CCSD(T)//ωB97X-D3(BJ) gives the gas-phase dissociative electron attachment e⁻ + SnF(OH) → Sn(OH)⁻ + F (remark: not checked against measurements) a thermochemical threshold Eth(0 K) of 4.48 eV. HSE06 ΔSCF on r²SCAN geometries gives a H–P defect pair (H_i–P_N) in Ga1 N1 (charge +1, atom: Ga with 2 N at 1.85 Å, 1 H at 1.90 Å and 1 P at 2.18 Å, 1.9 Å from the defect) (remark: such values missed their lab check, which had only other elements) a ΔBE(Ga 2p) vs. defect-free bulk of 1.19 eV. r2SCAN predicts that an O atom (bonded to 4 In; 2.72 Å from the defect) at an O vacancy (charge 0; the missing O was bonded to 4 In; nearest metals In at 1.6 Å, In at 1.8 Å, In at 2.4 Å, In at 2.5 Å and In at 3.7 Å) in glassy In2O3 (remark: such values missed their lab check; a learned potential made the glass) has a C_Q(¹⁷O) of -4.15 MHz and a ηQ of 0.53. ωB97X-V gives the reactant complex of the gas-phase ligand exchange Ni(tmeda)Cl2 + Si2H6 → NiH(tmeda)Cl + SiH3SiH2Cl (triplet; tmeda: tetramethylethylenediamine) a Hirshfeld group charge Q of the atoms originating from the first reactant of 0.07 e and a net spin population on the first reactant fragment of 1.95. transition-state theory on rev-vdW-DF2//r²SCAN+rVV10 predicts that HfCl4 adsorbed on a full inhibitor layer of methanesulfonic acid (bound by MeSO3H → CH3SO3* + ½ H2; 5.4 per nm²) on bare Cu(111) (1.48 nm² cell) (remark: not checked against measurements; the reference layer relaxed to a lower form; with estimated vibrations) has an Arrhenius E_des for intact molecular desorption at 250 °C of 0.80 eV, a log10 k_des (k_des in s⁻¹) for desorption of the intact molecule at 150 °C of 6.4, a log10 k_des (k_des in s⁻¹) for desorption of the intact molecule at 250 °C of 8.3 and a log10 k_des (k_des in s⁻¹) for desorption of the intact molecule at 350 °C of 9.5. B2GP-PLYP-D3(BJ)//ωB97X-D3(BJ) predicts that the gas-phase dissociative ionization e⁻ + SiH3CH2SiH2Me → CH3SiH2CH2SiH2 + H⁺ + 2 e⁻ (parent molecule: 1,3-disilabutane) (remark: not checked against measurements) has a thermochemical threshold Eth(0 K) of 17.38 eV. optB88-vdW//r²SCAN+rVV10 predicts that the reaction [C6H6N]* + HfCl4 → Cl* + [C6H6N]HfCl3 at a full inhibitor layer of aniline (bound by aniline → C6H6N* + ½ H2; 4.3 per nm²) on clean (110) surface of NiAl (0.92 nm² cell) (remark: not checked against measurements; a lower path may exist; from a constrained structure, not a true saddle) has a saddle-point energy relative to the isolated reactants of 1.55 eV and an activation barrier from the adsorbed state of 2.05 eV. r²SCAN+rVV10//rev-vdW-DF2 gives monoclinic Pt3Si (remark: not checked against measurements) a ΔfG at T = 200 °C within the harmonic approximation of -0.530 eV per atom, a ΔfG at T = 300 °C within the harmonic approximation of -0.531 eV per atom and a ΔfG at T = 400 °C within the harmonic approximation of -0.532 eV per atom. r2SCAN gives a vacancy of O next to a vacancy of O in monoclinic HfO2 in P21/c (charge -2, on the O site with 4 Hf at 2.14 to 2.25 Å, atom: Hf with 5 O at 2.07 to 2.33 Å, 2.0 Å from the defect) (remark: the ground state's spin is unsure; the vacancy's electrons may be shared out unevenly) a ground-state partial charge on hafnium from Bader analysis of 1.77 e and a defect-induced change in the Bader charge on hafnium of -0.88 e. r2SCAN predicts that a suspended (001)-oriented film, 2.28 nm in thickness, of P1 Ta1 in I41md (16 atomic layers, unlike faces with the top one Ta-terminated) (remark: magnetic here, unlike the bulk, perhaps spuriously; functionals differ widely on its moments) has a largest local magnetic moment on any atom of 0.64 Bohr magnetons, a lowest signed atom-resolved magnetic moment (positive along the largest moment) of -0.03 Bohr magnetons and a Σμ_i over all atoms in the 16-atom cell of 0.65 Bohr magnetons. transition-state theory on optB88-vdW//r²SCAN+rVV10 gives the reaction [C2F3O2]* + MoCl5 → Cl* + [C2F3O2]MoCl4 at a full inhibitor layer of CF3COOH (bound by CF3COOH + NH2* → C2O2F3* + NH3; 3.4 per nm²), less one molecule per cell, on non-crystalline Si3N4 with 4.3 surface NH2 and 4.3 surface NH per square nanometer (1.16 nm² cell, gas at 10 Pa) (remark: not checked against measurements; its edge-sharing tetrahedra may be unusually reactive; one patch of a glass that a learned potential made; the slab has a lower form; with estimated vibrations) a log10(net TOF / s⁻¹) at 250 °C, without competing reactions of -12.6, a log10(net TOF / s⁻¹) at 400 °C, without competing reactions of -10.1 and a log10(net TOF / s⁻¹) at 550 °C, without competing reactions of -8.4. PBEsol ΔSCF on r²SCAN+rVV10 geometries predicts that a C atom (bonded to H and 2 C; one of 4 alike) of intact adsorbed MgCp2 on bare RuAl (110) substrate (coverage 1.00 per nm²) (remark: its lab check passed, but had no case like this; partly dissociated, with a bond stretched by over 18%; at best metastable, as a reacted form is lower) has a C 1s core-electron binding energy (CEBE) from EF on a scale anchored to one measured line of 283.98 eV. ωB97M-V//r²SCAN+rVV10 with a CCSD(T) cluster correction predicts that the reaction O-SiH2(NEt2)* + H → O-SiH(NEt2)* + H2 (hydrogen abstraction by a radical; following O-H* + SiH2(NEt2)2 → O-SiH2(NEt2)* + HNEt2; the grafted Si is bonded to one O of the surface) on α-cristobalite SiO2(101) terminated by 4.9 non-geminal single silanol groups per nm² (1.63 nm² cell) (remark: not checked against measurements) has an adsorption energy of the reactant before it reacts (negative values mean binding) of 0.02 eV, a reaction energy from separated reactants to separated products of -0.48 eV, an E(adsorbed products) − E(separated reactants), before desorption of -0.53 eV and a desorption energy of the gaseous product of 0.06 eV. scalar-relativistic CCSD(T) predicts that a free pair of neutral neon and potassium atoms (lowest electronic state found, relative to the separate atoms) (remark: not checked against measurements) has a pair potential V(r) at r = 1.5 Å of 8.480 eV, a pair potential V(r) at r = 1.6 Å of 5.702 eV, a pair potential V(r) at r = 1.8 Å of 2.539 eV, a pair potential V(r) at r = 2 Å of 1.133 eV, a pair potential V(r) at r = 2.2 Å of 0.524 eV and a pair potential V(r) at r = 2.4 Å of 0.264 eV. CCSD(T)//ωB97X-D3(BJ) gives the gas-phase dissociative ionization e⁻ + SiMe2(OSiH3) → SiMe(OSiH3) + CH3⁺ + 2 e⁻ (remark: not checked against measurements) a thermochemical threshold Eth(0 K) of 12.08 eV. transition-state theory on optB88-vdW//r²SCAN+rVV10 predicts that the reaction MoO2Cl2 → MoO2Cl* + Cl* at a full inhibitor layer of aniline (bound by aniline → C6H6N* + ½ H2; 2.6 per nm²) on bare Mo(110) (1.54 nm² cell, gas at 10 Pa) (remark: not checked against measurements; from a constrained structure, not a true saddle; the adsorbed precursor is ionized, so this holds only at about one per cell; the top may be a constrained point on the way into the layer; with estimated vibrations) has a log10(k/s⁻¹) from the adsorbed state at 400 °C of 4.0. PBEsol predicts that wurtzite-structure ZnO with 4.17% cation-site occupancy by hafnium and 4.17% charge-compensating metal-site vacancies (stress-free, one quasi-random Zn44Hf2O48 cell, single domain) (remark: not checked against measurements; the gap is narrow, which makes responses unsure) has a C11 of 178 GPa, a C12 of 108 GPa, a C13 of 94 GPa, a C33 of 157 GPa and a C44 of 34 GPa. PBEsol gives CrB-type CaSi an a-axis lattice constant of 4.4747 angstrom, a cell parameter along the b axis of 10.6513 angstrom and a c lattice constant of 3.8618 angstrom. In experiments on CaSi (Cmcm), a = 4.59, b = 10.795, c = 3.91 Å (diffraction, on the paper's own axes). PBEsol gives Zr-doped SrTiO3 perovskite (1 Zr replacing Ti per 4 f.u.) ((001) film clamped to the lattice of SrRuO3, space group P1, pseudocubic axes a ≤ b, single domain at 0 K and fixed strain) (remark: the same calculation in r2SCAN+rVV10 missed its lab check; functionals give different space groups; for one orientation of the dopants; the cell is polar, so this may be a frozen ferroelectric's response; omits the quantum motion that keeps real SrTiO3 non-polar) a through-thickness large-signal dielectric constant κ for a ±1 MV/cm field swing of 46.3, an out-of-plane polarization change ΔP⊥ under a field of 1 MV/cm applied in the stiffer sense of 3.97 μC/cm2 and a capacitive energy density at 1 MV/cm (E ⊥ film plane, stiffer bias direction) of 2.00 J/cm³. CCSD(T)//ωB97X-D3(BJ) predicts that the dissociative attachment of a free electron to SiH3O (gas phase, products SiH3⁻ and O) (parent molecule: siloxy radical) (remark: not checked against measurements) has a thermochemical threshold Eth(0 K) of 3.14 eV. a collision-limit estimate on r²SCAN-D4//PBE0-D3(BJ) predicts that the gas-phase reaction Ge(allyl)2 → Ge(allyl) + allyl (remark: not checked against measurements) has a maximum possible log10 k∞ at 200 °C, k∞ in s⁻¹ of -0.3, a maximum possible log10 k∞ at 300 °C, k∞ in s⁻¹ of 3.0 and a maximum possible log10 k∞ at 400 °C, k∞ in s⁻¹ of 5.4. RPBE//rev-vdW-DF2 predicts that the reaction RhCl3* + AlH2* → AlH2Cl* + RhCl2* on the Al/Rh-terminated RhAl(110) surface (remark: this method puts whole depositions too far uphill) has an energy of reaction with all species adsorbed separately of -1.79 eV. r²SCAN+rVV10//rev-vdW-DF2 predicts that single-atom C adsorbate on the Rh(111) facet (remark: the same calculation in rev-vdW-DF2 missed its lab check; the slab's lower magnetic state isn't used) has a formation energy w.r.t. CH4(g) + H2(g) of 1.40 eV. rev-vdW-DF2 with HSE06 band edges predicts that a K dopant on a C site (KC) in 4H-SiC in P63mc (on the 2b site with 4 Si neighbours at a mean 1.88 Å, with the pure elements as reservoirs) (remark: a lower state may be missing; not converged with the cell's size; not checked against measurements) has a formation energy for EF in the middle of the band gap of 11.45 eV and a most stable charge state with the Fermi level at midgap of 2 e. RPBE//rev-vdW-DF2 gives SiN adsorbed on Si-terminated CoSi2(111) (remark: the same calculation in rev-vdW-DF2 missed its lab check) a ΔE_form with NH3, SiH4 and H2 gases as the energy reference of 0.74 eV. optB88-vdW//rev-vdW-DF2 gives the elementary step CHCHCHCC* → CHCHCH* + C2* on NiSi(111) with mixed Ni/Si termination (remark: not checked against measurements) an energy of reaction with all species adsorbed separately of -0.03 eV. r²SCAN+rVV10 gives polar orthorhombic ZrO2 (space group Pca2₁) ((101) film at +2% biaxial strain) (remark: not checked against measurements) a unit-cell parameter a of 5.282 angstrom, a cell parameter b of 5.162 angstrom and a c-axis lattice constant of 5.091 angstrom. ωB97M-V/SMD//B3LYP-D4 gives the first transition state in the aqueous cleavage of the Si-N bond of SiF-NH at a corner of the cage Si4(NH)6, whose other corners bear H (a cluster model of silicon nitride) by OH⁻ (3 further explicit waters, etchant at 1 mol/L, associative path; at this point: Si-O forms) a bond order (Wiberg) of the Si–N linkage to the departing fragment of 0.72, an IAO net charge q(Si) of the central atom of 1.79 e, an IAO partial charge of the leaving nitrogen atom of -1.17 e and a Si-O WBO (bond being formed) of 0.17. r²SCAN+rVV10 predicts that Bi-doped tetragonal (P42/nmc) HfO2 with Bi on 12.5% of cation sites and compensating vacancies on 3.12% of O sites (stress-free, one quasi-random Hf28Bi4O62 cell) (remark: the tetragonal cell is distorted, and is tetragonal only on average) has a volume per cation site of 33.94 Å3. RPBE//rev-vdW-DF2 predicts that WOCl4* + SiCl3* -> WOCl3* + SiCl4* on Si-terminated tetragonal WSi2 (112) (remark: a lower path, on which other bonds change too, may exist; the barrier may be far too high, as the path may not begin at the reactant's lowest pose; further bonds break past the saddle) has a ΔE‡ from the separately adsorbed reactants of 3.01 eV. r²SCAN+rVV10 gives H2O2 on AlN(0001) where each top Al atom carries either NH2 (three in four) or NH3 (one in four) (coverage 1.00 per nm², intact) (remark: the slab has an unscreened polarization field) a shortest O-H···N hydrogen bond length, from adsorbate H to acceptor N of 1.78 angstrom, a largest change in O-H bond length on adsorption of 0.036 angstrom and a maximum adsorption-induced O–O bond length change of 0.004 angstrom. CCSD(T)//ωB97X-D3(BJ) predicts that the dissociation of GaOI into GaI and O in the gas phase (remark: not checked against measurements) has a D_0 of 3.34 eV.